| Formula | Symmetry | System | Method | Remark | Result | measured |
|---|---|---|---|---|---|---|
| Cu3AlGa2O6 | C2/m | - | MS-PBEl | - | calculated direct band gap 1.309 eV | - |
| Ge7Si3 | R3m | +2.4% biaxial strain in the (11-20) plane, other dimensions held | HSE | - | calculated direct band gap 0.954 eV; strain energy 15.25 meV atom⁻¹; average in-plane stress (σxx + σyy)/2 (tensile > 0) 4.386 GPa | - |
| BeZn3S2Se2 | Amm2 | - | r²SCAN+rVV10 | - | calculated direct band gap 2.579 eV | - |
| Ag2ZnTiS2Te2 | Fmm2 | - | HSE | - | calculated direct band gap 1.013 eV | - |
| LiScAuIn | F-43m | - | r²SCANh | - | calculated direct band gap 1.461 eV | - |
| cubic BAs | F-43m | uniaxially strained by +1% along [001] | evGW0@r²SCAN | - | calculated direct band gap 4.250 eV | unstrained BAs (zinc blende, F-43m): smallest direct gap 4.12 eV (300 K, spectroscopic ellipsometry) |
| HgInPTe | R3m | at the lattice parameters of HgInPSe | GW (G0W0@r²SCAN) | - | calculated direct band gap 0.508 eV | - |
| LiHfIrSi | F-43m | - | HSE12 | - | calculated direct band gap 3.339 eV | - |
| Mo2S2SeTe | Cm | ε_biax = -2% in the (100) plane | HSEsol | - | calculated direct band gap 1.703 eV | - |
| AcSCl | F-43m | under biaxial strain of +1% in the (111) plane, other dimensions fixed | GGA-PBEsol | - | calculated direct band gap 3.690 eV | - |
| CuPt-ordered GaP0.5As0.5 | - | - | mBEEF | - | calculated direct band gap 1.397 eV | GaP0.5As0.5 (alloy, F-43m): smallest direct gap 2.04 eV (polycrystal, 1e+17 carriers per cm³, 300 K, electroreflectance) |
| Al5C3N | P63mc | - | DFT-LDA | - | calculated direct band gap 1.589 eV | - |
| CsRbLi4BiSb | Pmm2 | at 8 GPa | vdW-DF2 | - | calculated direct band gap 0.974 eV | - |
| Hg3GeS4 | P1 | - | r²SCAN+D3(BJ) | - | calculated direct band gap 2.146 eV | - |
| YNbO4 | P2/c | uniaxially strained by +1.2% along [100] | HSE | - | calculated direct band gap 5.426 eV; strain energy 1.358 meV atom⁻¹; σ (uniaxial, tension positive) 3.005 GPa | YNbO4 (C2/c): optical gap 4.4 eV (at an unstated temperature, from Tauc plots of transmittance, on a single crystal) |
| Pb2ZrTiO6 | Cm | ε_biax = -3% in the (010) plane | HISS | - | calculated direct band gap 3.943 eV; strain energy 20.77 meV atom⁻¹; average in-plane stress (σxx + σyy)/2 (tensile > 0) -8.590 GPa | - |
| BeZn3Te4 | R3m | +4.5% [1-100]/[0001] shear strain | HISS+SOC | - | calculated direct band gap 2.601 eV | - |
| Cd3BeS3Te | P3m1 | - | HISS | - | calculated direct band gap 1.011 eV; hole eff. mass (directional harmonic avg.) 0.330 m_e | - |
| Ga3AlAs2Sb2 | P3m1 | ε_biax = -1% in the (11-20) plane | HSE | - | calculated direct band gap 0.183 eV | - |
| ordered Sn0.25Ge0.125Si0.625 | R3m | - | HISS | - | calculated direct band gap 1.060 eV; hole eff. mass (directional harmonic avg.) 0.165 m_e | - |
| Co2SbAsS2 | P21 | uniaxially strained by +2% along [001] | MS1 | - | calculated direct band gap 1.199 eV | - |
| KAuS | Pnma | - | r²SCAN | - | calculated direct band gap 2.471 eV | - |
| β-HfMo2O8 | C2/c | ε_biax = -1% in the (001) plane | GGA-PBEsol | - | calculated direct band gap 2.984 eV | - |
| SnHf2SiO8 | C2/m | - | M05-2X | - | calculated direct band gap 7.319 eV | - |
| K2YO6Br | Fm-3m | - | DD-r²SCANH+SOC | - | calculated direct band gap 3.851 eV | - |
| Ba4N2HBr | R-3m | ε_biax = +1.5% in the (0001) plane | GGA-PBEsol | - | calculated direct band gap 1.034 eV | - |
| Zr3Pt4As4 | I-42m | at the lattice parameters of Zr3Pt4Sb4 | HSE | - | calculated direct band gap 0.735 eV | - |
| Cu2GaScTe4 | I-4 | - | HSE | - | calculated direct band gap 1.813 eV; hole eff. mass (directional harmonic avg.) 0.821 m_e | - |
| CaMgAsCl | R-3m | - | DFT-LDA | doubtful: it relaxed to a cell whose proportions differ from the given one's by over 8% | calculated direct band gap 2.560 eV | - |
| HgHfCl6 | R-3 | - | HISS | - | calculated direct band gap 3.976 eV | - |
| LaPtAsO6 | P312 | at the lattice parameters of LaPtSbO6 | HISS | - | calculated direct band gap 4.904 eV | - |
| Cd2SiS4 | I-42m | - | HSE | - | calculated direct band gap 3.627 eV | - |